Calculated properties

D022 NbNi$_3$ | the RPA on formation and cohesion (on PBEsol's orbitals) | formation energy by the RPA: -0.27 eV per atom; vs measured: NbNi3 (Pmmn): formation enthalpy = -130 kJ/mol (give or take 0.049, by calorimetry)
YPtAs (space group P63mc) | the RPA on formation and cohesion (on PBEsol's orbitals) (remark: from grey As) | formation energy by the RPA: -1.31 eV per atom
Ba$_2$CdAs$_2$ (space group Cmc2$_1$) | the RPA on formation and cohesion (on PBEsol's orbitals) (remark: from grey As) | formation energy by the RPA: -1.09 eV per atom
antifluorite Be$_2$C | the RPA on formation and cohesion (on PBEsol's orbitals) | formation energy by the RPA: -0.36 eV per atom | cohesive energy by the RPA: 4.80 eV per atom; vs measured: formation enthalpy = -0.405 eV/atom (298 K), cohesive energy = 5.12 eV per atom (cubic, atomization energy from thermochemical data at 298 K)